Calculated properties

HgAsP [P3m1]
functional: rVV10
atomic volume: 26.3 Å³ per atom

Pb$_2$MgSSe$_2$ [Imm2]
functional: HSE06
calculated minimum direct band gap: 1.676 eV

VTaNb [P3m1]
functional: r²SCAN
phonon-limited basal-plane resistivity at 300 K: 43.05 μΩ cm
ρ$_c$ (phonon-limited, 300 K): 37.77 μΩ cm
electron-phonon coupling strength λ: 1.350
electronic mean free path at T = 300 K: 1.632 nm

ZnBi$_2$ZrO$_6$ [R3]
functional: revPBE0
calculated minimum direct band gap: 5.124 eV

diniobium carbide (Nb$_2$C) [P$\bar{3}$m1], -2.4% uniaxial strain along [0001]
functional: r²SCAN
atomic volume: 13.9 Å³ per atom

Si3Ge2Sn [I-4m2]
functional: GFN1-xTB (tight binding)
atomic volume: 24.1 Å³ per atom

carbon dioxide (CO$_2$) [P4$_2$/mnm], at 6 GPa
functional: rVV10
atomic volume: 10.9 Å³ per atom
lab value: CO2 (Pa-3) at ambient pressure: volume 14.82 Å³/atom (150 K, diffraction)

La2MgCd [P4/mmm]
functional: PBEsol
bulk modulus B$_0$: 42 GPa

Ba$_2$ZnAl$_7$ [P$\bar{4}$m2]
functional: HSE06
lowest zone-centre optic mode frequency (negative when imaginary): 46.26 1/cm

NiCu$_3$In$_2$ [P$\bar{3}$m1], -1.2% biaxial strain in the (10-10) plane
functional: PBEsol
remark: without LO-TO splitting
highest-frequency Γ mode without LO–TO splitting: 205 1/cm

GaAl2Sb3 [C2221]
functional: PET-OMAD-S (machine-learned potential)
bulk modulus B$_0$: 48 GPa

Cu2MnZrSe4 [Fmm2]
functional: PET-OMat-S+D3(BJ) (machine-learned potential)
E$_f$: -0.53 eV per atom

LuAgSSe [R$\bar{3}$m], +1.5% biaxial strain in the (11-20) plane
functional: PBEsol
ε(0): 22.8

Ga$_4$Al$_2$BP$_7$ [R3m]
functional: MS-B86bl
remark: doubtful: it includes the strain energy of another functional's geometry
E$_f$: -0.38 eV per atom

CaTi$_2$Au$_3$ [P4/mmm]
functional: PBEsol
atomic volume: 18.6 Å³ per atom

Ta$_3$In [P4/mmm]
functional: HSE06
atomic volume: 18.7 Å³ per atom

Sn2AsTe [R-3m]
functional: LDA
atomic volume: 26.3 Å³ per atom

ZnHgS$_2$ [P3m1]
functional: r2SCAN+SOC
atomic volume: 22.5 Å³ per atom

Na$_2$MoBr$_6$ [R$\bar{3}$], -4.5% uniaxial strain along [11-20]
functional: r²SCAN
net magnetization: 0.22 Bohr magnetons per atom

platinum(II) sulfide (PtS) [P4$_2$/mmc], +1% uniaxial strain along [100]
functional: GW (G0W0 from r2SCAN)
calculated minimum direct band gap: 1.492 eV
lab value: unstrained PtS (P42/mmc): optical gap 0.8 eV (298 K)

GdSnN [P4/nmm], at 2 GPa
functional: r²SCAN
lowest zone-centre optic mode frequency (negative when imaginary): 35.21 1/cm

ZrPt$_3$Si$_2$ [P6/mmm], on the lattice of ZrCo3Si2
functional: PET-OMat-S (machine-learned potential)
remark: without LO-TO splitting
highest-frequency Γ mode without LO–TO splitting: 659 1/cm

B$_2$NAs [I$\bar{4}$2d]
functional: PBEsol
atomic volume: 9.2 Å³ per atom

LaFeF$_6$ [Fm$\bar{3}$m], +1.6% biaxial strain in the (110) plane
functional: CAM-B3LYP
atomic volume: 19.8 Å³ per atom